Crystal & Space group & System & Functional & Remark & Result & experimental value \\
\hline
hcp Mg & P63/mmc & - & PET-OMAD-S (machine-learned potential) & - & polycrystalline shear modulus in the Voigt-Reuss-Hill approximation 19.65 GPa; E_VRH 49.76 GPa; elastic constant C11 62.86 GPa; elastic constant C12 25.17 GPa; elastic constant C13 18.92 GPa; elastic constant C33 67.69 GPa & shear modulus = 17.2 GPa (293 K, isotropic aggregate), Young's modulus = 45 GPa (hexagonal), C11 = 59.74 GPa (single crystal, 298 K, adiabatic, ultrasonic pulse), C12 = 26.2 GPa (hexagonal, single crystal, 293 K, ultrasonic), C13 = 21.7 GPa (single crystal, 298 K, adiabatic, ultrasonic pulse), C33 = 61.6 GPa (single crystal, 298 K) \\
tetragonal AlB2N3 & No. 119 & (001) biaxial strain, ε = +0.8% & DFT (PBEsol) & - & elastic constant C33 579.6 GPa; elastic constant C44 240.9 GPa; strain energy 1.696 meV atom⁻¹; direction-averaged in-plane stress σ_ip (positive for tension) 4.748 GPa; Poisson's ratio from the Hill-averaged bulk and shear moduli 0.197; longitudinal acoustic velocity (polycrystalline average) 13.08 km s⁻¹ & - \\
trigonal AgIn & No. 164 & - & PET-OMAD-S (machine-learned potential) & without LO-TO splitting & highest phonon wavenumber at q = 0 (without LO–TO splitting) 159 1/cm & - \\
LaHg2 & P6/mmm & - & r2SCAN meta-GGA & - & density of states within about 0.2 eV of the Fermi energy 0.740 states/eV per atom; mean Fermi velocity ⟨v_F⟩ 5.126 10⁵ m/s & - \\
cubic NaAg2 & No. 227 & - & DFT (PBEsol) & - & volume per atom 20.1 Å³/atom & volume = 20.72 Å³/atom (diffraction) \\
cubic AlP & - & - & HSE06@PBE & - & computed VBM–CBM gap 2.30 eV & band gap = 2.42 eV (298 K) \\
PtS & P42/mmc & at 4 GPa & DFT (PBEsol) & without LO-TO splitting & highest phonon wavenumber at q = 0 (without LO–TO splitting) 494 1/cm & - \\
tetragonal NbMo2 & No. 139 & - & PET-MAD-S 1.6 (machine-learned potential) & - & formation energy from the elements -0.08 eV/atom & - \\
cubic Ag3OI & No. 221 & - & WC & - & density of states within about 0.2 eV of the Fermi energy 0.279 states/eV per atom & - \\
MgGeN2 & R-3m & -1.5% biaxial strain in the (0001) plane & PET-MAD-S 1.6+D3(BJ) (machine-learned potential) & - & volume per atom 9.0 Å³/atom & - \\
2H-SnS2 & No. 164 & ε_biax = -3% in the (0001) plane, all other strains zero & PBE+D3(BJ) & - & average electron effective mass 0.35 m0 & - \\
tetragonal Ga2AlBN4 & No. 111 & (001) biaxial strain, ε = +2.25% & DFT (PBEsol) & - & out-of-plane strain normal to (001) -2.335 % & - \\
cubic MgTe & No. 216 & - & r2SCAN+SOC & - & computed smallest direct gap 2.839 eV & band gap = 3.4 eV (zincblende, direct, low temperature) \\
tetragonal Ta2Si & No. 140 & at a pressure of 16 GPa & r2SCAN meta-GGA & - & density of states within about 0.2 eV of the Fermi energy 0.475 states/eV per atom; direction-averaged Drude plasma frequency 3.607 eV; ħω_p,ab 3.284 eV; intraband plasma frequency ω_p (E ∥ c) 4.177 eV; orientationally averaged ρλ figure of merit 17.50 10⁻¹⁶ Ω m²; basal-plane ρλ 19.00 10⁻¹⁶ Ω m² & - \\
tetragonal TiAlN2 & No. 122 & - & DFT (PBEsol) & - & density of states within about 0.2 eV of the Fermi energy 0.586 states/eV per atom; polycrystalline shear modulus in the Voigt-Reuss-Hill approximation 77.42 GPa; E_VRH 205.9 GPa; elastic constant C11 282.4 GPa; elastic constant C12 161.1 GPa; elastic constant C13 169.1 GPa & Ti0.5Al0.5N (alloy): Young's modulus = 450 GPa (film, approximate, sputtered coating, residual stress -1.5 GPa) \\
CaIrSi3 & I4mm & - & DFT (PBEsol) & - & theoretical density 6.134 g/cm3; mean NN distance 2.497 Å; lattice parameter a 4.171 Å; cell parameter along the c axis 9.849 Å; average distance from the Ca site to its 17 nearest neighbors 3.222 Å & a = 4.196 Å (298 K, powder X-ray diffraction) \\
cubic perovskite KZnF3 & - & at a pressure of 6 GPa & r2SCAN meta-GGA & - & volume per atom 12.5 Å³/atom & KZnF3 (Pm-3m) at ambient pressure: volume = 13.29 Å³/atom (diffraction) \\
Al3NP2 & P3m1 & +1.6% biaxial strain in the (11-20) plane, other dimensions held & r2SCAN meta-GGA & - & mean NN distance 2.143 Å; minimum first-shell distance around N 1.907 Å; longest center-to-vertex distance in the N coordination polyhedron 2.224 Å & - \\
LuScP2O8 & I-4m2 & - & DFT (PBE) & - & formation energy from the elements -2.87 eV/atom & - \\
B3N2P & I-4m2 & - & DFT (PBEsol) & - & average electron effective mass 0.41 m0 & - \\
tetragonal InAl2AsSb2 & No. 119 & - & PET-OMAD-S+D3(BJ) (machine-learned potential) & - & minimum optical phonon frequency ω_min at the Γ point (imaginary modes negative) 39.86 1/cm; κ_l,avg (300 K) 8.131 W/(m K); lattice thermal conductivity perpendicular to the c axis at room temperature 9.849 W/(m K); average lattice thermal conductivity of the isotopically pure crystal at room temperature 8.169 W/(m K) & - \\
orthorhombic TlI & No. 63 & - & revPBE & - & volume per atom 44.4 Å³/atom & volume = 38.86 Å³/atom (diffraction) \\
rhombohedral KYS2 & No. 166 & - & DFT (PBEsol) & without LO-TO splitting & highest phonon wavenumber at q = 0 (without LO–TO splitting) 270 1/cm & - \\
α-Sn & Fd-3m & +1.6% biaxial strain in the (110) plane & DFT (PBEsol) & - & longitudinal acoustic velocity (polycrystalline average) 3.468 km s⁻¹; isotropic aggregate V_S 1.965 km s⁻¹; Debye temperature from elastic constants 197.6 K & unstrained Sn (I41/amd): longitudinal speed of sound = 3320 m/s (298 K, rolled), transverse speed of sound = 1670 m/s (298 K, rolled); unstrained Sn (gray, Fd-3m): Debye temperature = 210 K \\